Computed values

r²SCAN run on V2O5 (P-1) finished: average volume per atom = 12.6 A^3/atom [observed: V2O5 (Pmmn): volume 12.65 Å³/atom (diffraction)]
GGA-PBEsol run on GaSiO₃ (P3̄1m, no. 162) finished: average volume per atom = 11.6 A^3/atom